DFT results

crystal & space group & case & functional & remark & result & experiment \\
\hline
BaMn2As2 & I4/mmm & - & MACE-MPA-0 (machine-learned potential) & not the ground state & cell volume per atom 20.5 Å^3/atom & - \\
NiAs-type MnSe & - & under biaxial strain of +2% in the (0001) plane & SevenNet-l3i5 (machine-learned potential) & without LO-TO splitting & highest phonon wavenumber at q = 0 (without LO–TO splitting) 208 1/cm & - \\
orthorhombic cesium copper bromide (CsCu₂Br₃) & Cmcm, orthorhombic & +1% strain applied along the [010] axis & DFT (r2SCAN) & - & unit-cell parameter a 9.665 Å; b-axis lattice constant 12.75 Å; c 5.749 Å; density ρ 4.685 g/cm3; mean nearest-neighbour distance 2.670 Å; minimum first-shell distance around Cs 3.670 Å & CsCu2Br3 (Cmcm): a = 9.871, b = 12.348, c = 5.813 Å (diffraction, on the paper's own axes) \\
NaYZr2O6 & Fm-3m & - & MACE-MPA-0 (machine-learned potential) & - & formation energy from the elements -3.00 eV per atom & - \\
rhombohedral indium sulfide (InS) & R3m, rhombohedral & - & r2SCAN+D3(BJ) & - & density ρ 4.623 g/cm3; mean nearest-neighbour distance 2.521 Å; unit-cell parameter a 3.870 Å; c 24.40 Å; average S-site bond length (3 nearest neighbors) 2.521 Å & InS (Pnnm): density 5.18 g/cm³ \\
orthorhombic AgCu₅Al₂ intermetallic & Amm2, orthorhombic & - & SevenNet-l3i5 (machine-learned potential) & without LO-TO splitting & highest phonon wavenumber at q = 0 (without LO–TO splitting) 283 1/cm & - \\
ordered Zr₀.₅Ti₀.₅Se₂ & - & freestanding sheet, biaxial in-plane strain ε = +0.5% & DFT (PBE) & doubtful & N(E) within ~0.2 eV of E_F 0.154 states/eV per atom & - \\
cubic cesium thallium bismuth bromide (Cs₂TlBiBr₆) & Fm3̄m, cubic & under biaxial strain of -1.5% in the (001) plane & SevenNet-l3i5+D3(BJ) (machine-learned potential) & - & E_strain 2.713 meV atom⁻¹; mean biaxial stress (tension positive) -0.729 GPa & - \\